| compound | space group | case | experiment | theory | remark | result |
|---|---|---|---|---|---|---|
| 2H-tungsten ditelluride | P6₃/mmc, No. 194 | 2D form, 2-layer | - | HSE06 | - | electron affinity (EA) 3.55 eV |
| BiSbTe₃ | P2/m, No. 10 | 2D form, 1L nanosheet | - | r2SCAN+rVV10 | - | valence band maximum below the vacuum level 5.27 eV |
| monoclinic nickel tungstate | - | (001) face, 9.8 Å thin film | - | r2SCAN | not the ground state | electron affinity (EA) 5.26 eV |
| corundum-type indium oxide | - | (0001) face, 7.4 Å thin film | In2O3 (Ia-3): electron affinity = 4.5 eV | r2SCAN | - | electron affinity (EA) 4.64 eV |
| AlGa₃P₃As | Amm2, No. 38 | - | - | HSE03 | doubtful: it includes the strain energy of another functional's geometry | mixing energy relative to Ga₄P₃As and Al₄P₃As in the Amm2 structure -2.200 meV atom⁻¹ |
| La₃ScGe₄Si₄ | C222, No. 21 | - | - | PBE | - | mean Sc–neighbor distance (12 nearest neighbors) 3.162 Å |
| ZnSiN₂ (zinc silicon nitride) | P3m1, No. 156 | (11-20) face, 6.1 Å thin film | - | HSE06@PBE | - | valence band maximum below the vacuum level 6.38 eV |
| Zn₆S₃SeTe₂ | P3m1, No. 156 | As_S defect (site 1 of 3), 1 in every 9 substituted | - | PBE | - | unit-cell edge length a 4.042 Å; unit-cell edge length c 20.11 Å; average distance from the dopant site to its 4 nearest neighbors 2.414 Å; relative change in volume per atom 0.286 % |
| MgZn₃O₄ | Pm, No. 6 | - | MgZn3O4 (alloy, P63mc): band gap = 3.83 eV (film, optical absorption) | HSE06@PBE | - | calculated bandgap energy 3.12 eV |
| HfTaC₂ | P4/mmm, No. 123 | (110) face, 6.8 Å thin film | - | PBE | - | E_surf 1.54 J/m² |
| TiMo | Cmmm | (100) surface, 6.3 Å film | - | optB86b-vdW | - | D(E) averaged from about 0.2 eV below to about 0.2 eV above EF 1.544 states/eV per atom |
| NbCrC | P4/nmm | - | - | PBEsol | - | D(E) averaged from about 0.2 eV below to about 0.2 eV above EF 0.551 states/eV per atom |
| hcp lead | - | (0001) face, 11.9 Å thin film | Pb (phase not stated): work function = 4.25 eV (measured in UHV) | PBEsol | - | WF 3.80 eV |
| GaAl3N4 | Cm | (010) surface, 7.9 Å film | - | AM05 | - | valence band maximum below the vacuum level 5.61 eV |
| VGe₂Sb | R3m, No. 160 | (11-20) face, 5.5 Å thin film | - | PBE | doubtful: it includes the strain energy of another functional's geometry | E_surf 0.46 J/m² |
| Li4NaAg3S4 | P-43m | - | - | PBE | - | heat of formation -0.79 eV/atom |
| SnSiO₄ | Cmmm, No. 65 | (010) face, 6.4 Å thin film | - | PBEsol | - | valence band maximum below the vacuum level 7.57 eV |
| SbAsI6 | R3 | sheet, 1 layer | - | r2SCAN+D3(BJ) | - | electron affinity (EA) 3.94 eV |
| Al₂AsP | Cm, No. 8 | - | - | PBEsol | - | harmonic average of the effective mass of holes over crystal directions 0.361 m_0; mixing energy relative to AlAs and AlP in the P63mc structure 6.842 meV atom⁻¹ |
| PbSn₂SSe₂ | P-3m1, No. 164 | - | - | PBEsol | doubtful | VRH shear modulus G 32.33 GPa; isotropic Young's modulus in the Voigt–Reuss–Hill (VRH) scheme 81.64 GPa; elastic stiffness constant C11 98.44 GPa; elastic stiffness constant C12 28.90 GPa; elastic stiffness constant C13 44.82 GPa; elastic stiffness constant C33 81.85 GPa |
| SiGe₇ | Cm, No. 8 | V_Ge⁰ defect (site 6 of 7), 32-atom simulation cell | - | PBE | - | mean radial displacement of the defect's first coordination shell (positive outward) -0.152 Å; maximum host-atom displacement 0.353 Å |
| HfNi₄As₂ | P4₂/mnm, No. 136 | - | - | revTPSS | - | D(E) averaged from about 0.4 eV below to about 0.4 eV above EF 0.704 states/eV per atom |
| V₄GaS₈ | F-43m, No. 216 | (001) face, 14.4 Å thin film | - | PET-OMat-S (machine-learned potential) | - | E_surf 0.28 J/m² |
| GeSi₄ | C2/m, No. 12 | Bi_Ge defect, 1 in every 6 substituted | Si0.8Ge0.2 (alloy, amorphous): optical gap = 1.62 eV (film, hydrogenated (a-Si1-xGex:H), glow discharge) | PBE | - | calculated largest gap near EF 0.504 eV; calculated E_LUMO − E_HOMO 0.000 eV |